First-principles data

We ran HSE06 on a (001)-oriented film of TaNb$_{2}$ (slab thickness of about 10 Å) and found that its calculated band gap is 0.00 eV. When the (010) surface of SbAlTe3 (P21/m) (6.1 Å film) is calculated with HSE12s, the calculated band gap is 1.41 eV. When a (111)-oriented film of Cu$_{3}$Sn (slab thickness of about 9 Å) is calculated with HSE06, the calculated band gap is 0.00 eV. We ran optPBE-vdW on hexagonal Laves phase MgIr$_{2}$ and found that its calculated band gap is 0.00 eV. When NaLi$_{2}$Nb$_{3}$Rh$_{3}$In$_{3}$ (Imm2) is calculated with HSE06, the calculated band gap is 1.09 eV. We ran HISS on Pt$_{6}$Ag$_{2}$Zn (Fmmm) and found that its calculated band gap is 0.00 eV. When a (010)-oriented film of Mg$_{3}$In$_{2}$Ga (film thickness ca. 14 Å, Miller indices {110} referred to the underlying tetragonal lattice) is calculated with HSE06, the calculated band gap is 0.00 eV. We ran DSH on CsRbSe (P4/nmm) and found that its calculated band gap is 3.85 eV. We ran PBEsol+DMFT on a freestanding sheet of CuV$_{2}$F$_{12}$ (P$\bar{1}$) (2 monolayers) and found that its calculated band gap is 1.91 eV. We ran HSE06 on a (001) film of Mg2Zr2Zn (about 10 Å thick (on the ordered crystal's own axes), with Cd for the outermost Mg) and found that its calculated band gap is 0.00 eV. When AlPTe2Se2 (P1) is calculated with N12-SX, the calculated band gap is 1.54 eV. When FeCo$_{3}$Ga$_{2}$(101) surface (P4/mmm) (t$_{film}$ = 10.8 Å) is calculated with vdW-DF-cx, the calculated band gap is 0.00 eV. When UCuGe (P$\bar{6}$m2) is calculated with HSE06, the calculated band gap is 0.00 eV. We ran HSE06 on Ag10Zn2AsP (I4/mmm) and found that its calculated band gap is 0.00 eV. We ran OFR2 on In4PAsSb2 (Amm2) and found that its calculated band gap is 0.00 eV. When a freestanding sheet of USbAsO$_{6}$ (Cm) (2 monolayers) is calculated with HSE06+D3(BJ), the calculated band gap is 2.73 eV. When AlSb (Cm) is calculated with TM, the calculated band gap is 0.00 eV. In the lab, AlSb (F-43m) shows a band gap of 1.6 eV. We ran HSEsol on orthorhombic perovskite BiInO$_{3}$(010) surface (Pna2$_{1}$) (t$_{film}$ = 8.4 Å) and found that its calculated band gap is 3.72 eV. We ran r2SCAN+SOC on YZn$_{2}$Ge$_{2}$(110) surface (Cmcm) (t$_{film}$ = 7.8 Å) and found that its calculated band gap is 0.00 eV. We ran r2SCAN on Sr$_{5}$O$_{4}$(001) surface (I4/m) (t$_{film}$ = 10.4 Å) and found that its calculated band gap is 0.46 eV. When the (10-10) surface of Zr3RhCo2Ga3 (P-62m) (18.0 Å film) is calculated with HSEsol, the calculated band gap is 0.00 eV. When KCd$_{2}$Zn$_{2}$As$_{3}$(11$\bar{2}$0) surface (R$\bar{3}$m) (t$_{film}$ = 6.3 Å) is calculated with HSE06, the calculated band gap is 1.14 eV. We ran HSE06 on PdNi$_{3}$GeSi (P3m1) and found that its calculated band gap is 0.00 eV. When Ti$_{2}$Ge(100) surface (P4/nmm) (t$_{film}$ = 11.0 Å) is calculated with HSE06, the calculated band gap is 0.00 eV. We ran r2SCAN+D3(BJ)-ATM+SOC on a sheet of NbS2F2 (P-1) (1 layer) and found that its calculated band gap is 1.92 eV. We ran r2SCAN on HfPdNi(110) surface (I4mm) (t$_{film}$ = 4.6 Å) and found that its calculated band gap is 0.00 eV. We ran LDA on ZrW2O8 (P-3m1) and found that its calculated band gap is 3.47 eV. Experimentally, ZrW2O8 (P213) has an optical gap of 4.0 eV (at an unstated temperature). When a (100)-oriented film of TaRu$_{2}$Ge (slab thickness of about 8 Å, surface indexed in the ordered cell) is calculated with HSE06, the calculated band gap is 0.00 eV. When Ga$_{7}$Al$_{3}$(100) surface (C2/m) (t$_{film}$ = 7.4 Å) is calculated with HSE06, the calculated band gap is 0.00 eV. We ran r2SCAN on NaCdAs(110) surface (F$\bar{4}$3m) (t$_{film}$ = 13.8 Å) and found that its calculated band gap is 0.43 eV. When Zr3O2 (R-3c) is calculated with HSE06, the calculated band gap is 0.00 eV. When GaAlBAs2P (C2) is calculated with vdW-DF2, the calculated band gap is 0.74 eV.